## ordered Mg0.5Zn0.5O in I-42d, No. 122, biaxially strained by +0.5% in the (100) plane
GGA-PBEsol results
volume: 11.9 Å³/atom

## PbSb2O6-type calcium metaantimonate in P-31m, No. 162
r²SCAN results
volume: 13.4 Å³/atom
expt.: volume 13.27 Å³/atom (294 K, diffraction)

## BaSe3 in P-421m, +0.75% biaxial strain in the (001) plane
GGA-PBEsol results
volume: 27.2 Å³/atom
expt.: unstrained BaSe3 (P-421m): volume 28.15 Å³/atom (diffraction)

## MgGeO2 in P3m1, No. 156
CHGNet 0.3.0 (machine-learned potential) results
volume: 14.9 Å³/atom

## ordered Ge0.25Si0.75 in R-3m, No. 166
GFN1-xTB (tight binding) results
volume: 22.5 Å³/atom

## beta-molybdenum digermanide, biaxially strained by -0.5% in the (001) plane
GGA-PBEsol results
volume: 14.7 Å³/atom
expt.: unstrained MoGe2 (Pnma): volume 15.65 Å³/atom (diffraction)

## SrMg2N2 in P4mm, No. 99, uniaxial strain ε = -1% along [100]
GGA-PBEsol results
volume: 16.1 Å³/atom

## Mg2VIr5C2 in P4/mbm, No. 127
GGA-PBE results
volume: 13.1 Å³/atom

## HfZrNi2Si4 in Pm
PET-OMat-S (machine-learned potential) results
volume: 14.3 Å³/atom

## Li2CdSnS4 in Pmn2_1, No. 31
GGA-PBE results
volume: 23.4 Å³/atom
expt.: volume 22.48 Å³/atom (296 K, diffraction)

## LaYAl4 in F-43m, No. 216
LDA results
volume: 20.4 Å³/atom

## rutile hafnium oxide
LAK results
volume: 12.6 Å³/atom
expt.: HfO2 (P21/c): volume 11.53 Å³/atom (diffraction)

## rhombohedral ScCuO2, uniaxial strain ε = -1.2% along [0001]
GGA-PBEsol results
volume: 12.6 Å³/atom
expt.: unstrained ScCuO2 (R-3m): volume 12.75 Å³/atom (diffraction)

## SrHI in P4/nmm
LDA results
volume: 23.5 Å³/atom
expt.: volume 26.91 Å³/atom (diffraction)

## CsFeGe3O8 in C2, No. 5
PBE+U results
volume: 18.0 Å³/atom

## Ta2IrAl in Pmmm
PET-OMat-S (machine-learned potential) results
volume: 16.3 Å³/atom

## ordered In1.5Al0.5O3 in R3, No. 146, biaxially strained by +0.5% in the (11-20) plane
MACE-MPA-0 (machine-learned potential) results
volume: 12.0 Å³/atom

## LuNi2B2C in I4/mmm
GGA-PBEsol results
volume: 10.3 Å³/atom

## trigonal selenium in P3_221, No. 154
r²SCAN results
remark: doubtful: it relaxed to a cell whose proportions differ from the given one's by over 8%
volume: 29.0 Å³/atom
expt.: volume 27.10 Å³/atom (diffraction)

## CaSnTi2O6 in P4/mmm, No. 123
PBEsol+U results
volume: 11.8 Å³/atom

## In2GaAlO6 in Cm, +3% biaxial strain in the (001) plane
MACE-MPA-0 (machine-learned potential) results
volume: 12.4 Å³/atom

## Cs2MoNaF6 in Fm-3m, No. 225
r²SCAN results
volume: 17.2 Å³/atom

## CaSn3Se2S2 in P4/mmm, No. 123, biaxially strained by -1% in the (001) plane
LDA results
volume: 23.8 Å³/atom

## rock-salt hafnium monoxide
GGA-PBEsol results
volume: 11.4 Å³/atom

## bismuth oxyselenide (Bi2O2Se) in I4/mmm, No. 139, at 1.5 GPa
GGA-PBE results
volume: 18.8 Å³/atom
expt.: Bi2O2Se (I4/mmm) at ambient pressure: volume 18.49 Å³/atom (diffraction)

## ordered AlIn0.5Ga0.5O3 in R3, No. 146, biaxially strained by -1% in the (0001) plane
GGA-PBE results
volume: 9.9 Å³/atom

## Lu6Co2Al in Immm, No. 71
GGA-PBE results
volume: 22.6 Å³/atom

## ordered PbHf0.5Ti0.5O3 in Pmm2, No. 25, biaxially strained by +2.4% in the (001) plane
PET-MAD-S 1.6+D3(BJ) (machine-learned potential) results
volume: 13.8 Å³/atom

## ZrGeO4 in I-4m2, +4.5% biaxial strain in the (110) plane
MACE-MPA-0+D3(BJ) (machine-learned potential) results
volume: 13.3 Å³/atom
expt.: unstrained ZrGeO4 (I41/a): volume 10.41 Å³/atom (diffraction)

## Cs4CaMn3F12 in R-3m
PBE+U results
volume: 19.0 Å³/atom

## InGa2Sb3 in Imm2, No. 44
PBEsol+D3(BJ) results
volume: 30.0 Å³/atom

## ordered In0.5Ga0.5P0.5As0.5 in P3m1, No. 156, biaxially strained by +1.2% in the (0001) plane
GFN1-xTB (tight binding) results
volume: 24.8 Å³/atom